Computed values

WC gives Ge5Se5S (space group #8) (remark: doubtful: it includes the strain energy of another functional's geometry) a ΔE_f of -0.24 eV per atom. DFT (PBEsol) gives In3GaAl3P7 (space group #160) a ΔE_f of -0.36 eV per atom. PET-OMAD-S (machine-learned potential) predicts that Rh3Ru5 (space group I-4m2) has a min. optical phonon freq. at Γ (imag. as negative) of 134.4 cm⁻¹. rev-vdW-DF2 gives ordered ScAl0.5In0.5Te3 (space group #8) a ΔE_f of -0.73 eV per atom. WC gives BaAgTeF (space group #129) a calculated band-gap energy of 1.56 eV. DFT-LDA gives VNi2Si2 (space group I4/mmm) a magnetization M of 0.00 μB/atom. PET-OMat-S (machine-learned potential) predicts that Cd2HgZn2Te5 (space group R3m) (R3m order with 30% unlike pairs) has a C44 of 13.90 GPa, a highest phonon frequency at q = 0 for the cell used in the calculation of 175.1 cm⁻¹, an energy per atom referenced to the R3m-ordered phase with 20% unlike pairs of -0.496 meV per atom, a ν (Hill average) of 0.315, a v_L (polycrystal) of 3.118 km s⁻¹ and a polycrystalline transverse sound velocity of 1.621 km s⁻¹. r2SCAN+rVV10 gives AuNCO (space group #63) a calculated min. direct gap of 1.663 eV. hybrid DFT (HSE06) gives Zr2Sn2PtSe10 (space group #156) (remark: doubtful: it includes the strain energy of another functional's geometry) a ΔE_f of -0.87 eV per atom. DFT (PBEsol) gives Ta6W5Ru (space group #71) a min. optical phonon freq. at Γ (imag. as negative) of 116.1 cm⁻¹. DFT (r2SCAN) gives Cs3InF6 (space group #139) a density of 4.448 g/cc, an avg. NN distance r_NN of 2.329 Å, a cell parameter a of 6.781 Å, a c-axis length of 10.19 Å and an avg. NN distance at the In site (6 neighbors) of 2.092 Å. DFT (PBEsol) gives Cs2PbTe2 (space group #72) (-2.4% equibiaxial strain in (001)) a mean atomic volume of 47.6 A^3/atom. DFT (PBEsol) predicts that Co2Cu2Ni (space group #1) has a density of states N(E) averaged over approximately E_F ± 0.4 eV of 1.037 states/eV per atom, a DOS spin polarization near E_F of -62.75 %, a largest local magnetic moment (spin contribution) of 1.641 μ_B and an energy relative to the C2/m ordering of 2.402 meV per atom. DFT (PBEsol) gives ordered CuIn0.5Ga0.5Se2 (space group #82) a cell parameter a of 5.615 Å, a c-axis length of 12.28 Å, a density of 5.383 g/cc and an avg. NN distance r_NN of 2.328 Å. DD-r2SCANH gives rhombohedral selenium (space group #148) a calculated min. direct gap of 2.553 eV. In experiments on Se (P3221), the smallest direct gap is 1.95 eV (at an unstated temperature). DFT (PBEsol) gives MgFePd6 (space group #123) a magnetization M of 0.51 μB/atom. r2SCAN+rVV10 predicts that ordered WTe0.25S1.75 (space group #160) has a mean atomic volume of 19.4 A^3/atom. rigid-ion Morse (force field) gives post-perovskite Fe2O3 (space group Cmcm) (-2.4% biaxial strain in the (001) plane) a mean atomic volume of 8.7 A^3/atom. When unstrained Fe2O3 (R-3c) is measured, the volume is 10.06 Å³/atom (diffraction). DFT (PBEsol) predicts that Mg2RuH6 (space group #225) (uniaxial strain ε = -2% along [111]) has an effective mass of electrons of 0.71 m0. DFT (r2SCAN) predicts that Ru4NiAl5 (space group #12) (uniaxial strain ε = -1.5% along [010]) has a cell parameter a of 12.63 Å, a unit-cell edge length b of 4.125 Å, a c-axis length of 5.141 Å, a density of 7.711 g/cc, an avg. NN distance r_NN of 2.529 Å and a minimum first-shell distance around Al of 2.509 Å. r2SCAN+D3(BJ) gives Ta2MoS5Se (space group #8) (under +1.5% shear between [100] and [010]) a density of states N(E) averaged over approximately E_F ± 0.2 eV of 0.582 states/eV per atom, a strain energy E_s of 0.962 meV per atom and a τ_shear of 1.089 GPa. DFT (r2SCAN) gives Ta3W3Mo2 (space group Immm) (+2.4% uniaxial strain along [001]) a longest Ta–neighbour distance in the first coordination sphere of 2.866 Å and a ⟨ε_⊥⟩ of -0.733 %. DFT (PBEsol) predicts that Cu3AuPd6 (space group #5) (remark: doubtful: the average over energy may be far from the value at the Fermi level itself, and can even change the other way) has a density of states N(E) averaged over approximately E_F ± 0.2 eV of 1.034 states/eV per atom. DFT (PBEsol) gives Zr2IrNiGe4 (space group #6) (uniaxial strain ε = -1.5% along [001]) a density of states N(E) averaged over approximately E_F ± 0.2 eV of 0.358 states/eV per atom, a strain energy E_s of 1.619 meV per atom and a tension-positive uniaxial stress of -2.049 GPa.